Computed values

PBE run on tetragonal Ba2SbVO6 in P4/mmm, AFM, alternating (001) planes finished: magnetic moment = 0.0 μB per atom
PBE run on monoclinic GeSi3 in Cm, uniaxially strained by +1% along [001] finished: conduction-band effective mass = 0.25 m0
PET-OMAD-S (machine-learned potential) run on Hf2ZrTiO8 in C222, +2.4% biaxial strain in the (001) plane finished: strain energy per atom = 8.471 meV per atom, mean in-plane stress σ∥ (positive = tensile) = 4.268 GPa
rev-vdW-DF2 run on tetragonal Mn2AsCl in P4mm, under biaxial strain of +2.4% in the (001) plane, other dimensions fixed finished: max. atomic spin moment ms = 3.590 Bohr magnetons, strain energy per atom = 3.097 meV per atom, mean in-plane stress σ∥ (positive = tensile) = 1.254 GPa
WC run on orthorhombic ZnNiB in Pmn21 finished: formation energy from the elements = 0.0 eV/atom
LDA run on cubic barium metastannate in Pm-3m finished: mean atomic volume = 14 Å³ per atom; vs measured: volume 13.87 Å³/atom (diffraction)
PBEsol run on orthorhombic BaSrTi2O6 (BST 50/50) in Amm2, fixed BaSrZr2O6 cell finished: conduction-band effective mass = 1.17 m0
PBEsol run on CdZnO2 in P3m1 finished: mean atomic volume = 14 Å³ per atom